First-principles data

At the TM level, Co2FeZn (P4/mmm) shows a net magnetic moment μ of 1.32 Bohr magnetons per atom. According to PET-OMat-S+D3(BJ) (machine-learned potential), CuTl3P2Te2 (P-4m2) (on the lattice of CuIn3P2Te2) has a wavenumber of the lowest-lying optical phonon at the Brillouin zone centre (negative if imaginary) of 14.83 cm-1. At the r2SCAN level, BiGaO3 (Pcca) (-1.2% uniaxial strain along [001]) shows an a-axis length of 5.439 Å, a lattice parameter b of 5.165 Å, a unit-cell parameter c of 9.849 Å, a mass density of 7.842 g/cm3, a mean nearest-neighbour distance of 1.917 Å and a shortest Ga–neighbor distance in the first coordination shell of 1.847 Å. Measurements on BiGaO3 (Pcca) find a = 5.416, b = 5.133, c = 9.937 Å (time-of-flight neutron powder diffraction, on the paper's own axes). At the r2SCAN+rVV10 level, Cr3N2 (R-3m) shows an average volume per atom of 8.7 Å³/atom. At the PBEsol level, HfPd2Te6 (R-3) shows a density of states within about 0.4 eV of the Fermi energy of 0.554 states/eV per atom, a VRH shear modulus G of 10.91 GPa, an isotropic Young's modulus in the Voigt–Reuss–Hill (VRH) scheme of 30.19 GPa, a highest zone-center phonon frequency of the computed cell of 174.1 cm-1, a Poisson's ratio (Hill) of 0.384 and a longitudinal wave velocity of the polycrystalline aggregate of 2.656 km/s. At the HSE06 level, Fr2AgAsCl6 (Fm-3m) (-1.2% biaxial strain in the (001) plane) shows a calculated minimum direct energy gap of 3.220 eV. According to r2SCAN, LiSc2NbO6 (R3) has an ε(0) of 19.6. At the r2SCAN+D3(BJ) level, ZrTiSe5S (Pm) shows a mass density of 5.278 g/cm3, a mean nearest-neighbour distance of 2.452 Å, an a-axis length of 5.325 Å, a lattice parameter b of 3.636 Å, a unit-cell parameter c of 9.276 Å and a conventional unit cell angle β of 97.53 degrees. According to LDA, Li2ZnGeS4 (I-42m) has an average volume per atom of 18.8 Å³/atom. Experimentally, Li2ZnGeS4 (Pc) has a volume of 19.84 Å³/atom (296 K, diffraction). At the HSE06 level, LaHgSbO (P4/nmm) shows a wavenumber of the lowest-lying optical phonon at the Brillouin zone centre (negative if imaginary) of 35.22 cm-1. According to CAM-B3LYP, RbMgH2F (P4/mmm) (remark: without LO-TO splitting) has a highest-frequency Γ mode without LO–TO splitting of 1068 cm-1. At the PET-MAD-S 1.6 (machine-learned potential) level, RuPt2CuAl2 (P-4m2) shows a second-order elastic constant C44 of 10.30 GPa, a Poisson's ratio (Hill) of 0.452, a longitudinal wave velocity of the polycrystalline aggregate of 4.152 km/s, a transverse acoustic velocity v_T in polycrystalline form of 1.230 km/s and an elastic-constant Debye temperature T_D of 163.1 K. According to PBEsol+U+SOC, Sr2MnO3 (Immm) has a net magnetic moment μ of 0.61 Bohr magnetons per atom. At the rVV10 level, SnPt2Se6 (P-3m1) shows an incompressibility of 48 GPa. According to PBEsol, cadmium metastannate (R-3c) has a wavenumber of the lowest-lying optical phonon at the Brillouin zone centre (negative if imaginary) of -85.28 cm-1. At the HISS level, Pb3SnS3Se (R3m) shows an average volume per atom of 26.5 Å³/atom. At the r2SCAN level, Li3Pb (Fm-3m) (at 3 GPa) (remark: without LO-TO splitting) shows a highest-frequency Γ mode without LO–TO splitting of 376 cm-1. At the LAK level, TaNi5 (P-62m) (on the lattice of VNi5) shows a density of states within about 0.2 eV of the Fermi energy of 0.720 states/eV per atom. According to HSE06, scandium monosulfide (P63/mmc) has a wavenumber of the lowest-lying optical phonon at the Brillouin zone centre (negative if imaginary) of 213.7 cm-1. According to WC, Y2PdAg (Fm-3m) has a density of states within about 0.2 eV of the Fermi energy of 0.718 states/eV per atom and a mean Fermi speed of 5.124 10⁵ m/s. According to mTASK, CsNa4Cl5 (Immm) has an electron effective mass of 0.83 m0. At the HSE06 level, BaZrAs2O8 (C2/m) shows a mean bond length between the Zr site and its 6 nearest neighbours of 2.079 Å. At the r2SCAN level, zinc-blende CdSe (F-43m) (-3% uniaxial strain along [110]) shows a strain energy of 3.662 meV atom⁻¹ and a uniaxial stress (+ tensile, − compressive) of -1.357 GPa. At the HSE06 level, ScRhAu2 (P4/mmm) (+3% uniaxial strain along [110], other dimensions held) shows a wavenumber of the lowest-lying optical phonon at the Brillouin zone centre (negative if imaginary) of 88.78 cm-1.